Simulation summary

SevenNet-0 (machine-learned potential) run on Rb2NiSb2 (Cmcm) finished: formation energy from the elements = -0.34 eV/atom
HSE06+D3(BJ) run on Hf4ZrSe10 (C2/m) finished: computed maximum gap around the Fermi energy = 1.116 eV, computed highest occupied to lowest unoccupied eigenvalue gap = 1.116 eV
HSE06 run on Pd5Ag (Cmmm) finished: DOS within ~0.2 eV of EF = 0.891 states/eV per atom
MS0 run on BaSrTe2 (P4/mmm), (110) surface, 13.6 Å film finished: ionisation energy = 4.52 eV
WC run on Sr2Ag3ZnAl4 (C222), magnesium atom occupying a silver lattice site (Mg_Ag) (4-fold site), substitution level 1/9 finished: DOS within ~0.4 eV of EF = 0.473 states/eV per atom
r²SCAN+D3(BJ)-ATM run on Ca2ZrO4 (Pbam), (010) surface, 19.6 Å film finished: CBM depth below vacuum = 1.15 eV
PBEsol run on Ba5Ca (P-62m) finished: DOS within ~0.4 eV of EF = 1.616 states/eV per atom, G_VRH = 5.48 GPa, E_Hill = 13.77 GPa, elastic stiffness coefficient c11 = 17.69 GPa, elastic stiffness coefficient c12 = 10.66 GPa, elastic stiffness coefficient c13 = 1.08 GPa
HSE06 run on YbAu2Si2 (I4/mmm), (100) surface, 10.6 Å film (remark: doubtful) finished: DOS within ~0.2 eV of EF = 0.337 states/eV per atom
r²SCAN run on Ti2Ta (P6/mmm), (10-11) face, t_film = 6.8 Å (remark: doubtful: the cells may differ in a second way, such as a distortion that only some of them made, so their differences needn't come from the stated change) finished: minimum distance between any two atoms = 2.622 Å
r²SCAN run on cubic GaN finished: cell volume per atom = 11.4 Å³ per atom; vs experiment: GaN (P63mc): volume 11.52 Å³/atom (diffraction)
rMS-RPBEl run on NbRh5, (100) film, approximately 8 Å thick finished: computed band gap Eg = 0.00 eV
MS2 run on Ga2AlPAs2 (Imm2), (010) surface, 17.8 Å film finished: ionisation energy = 5.37 eV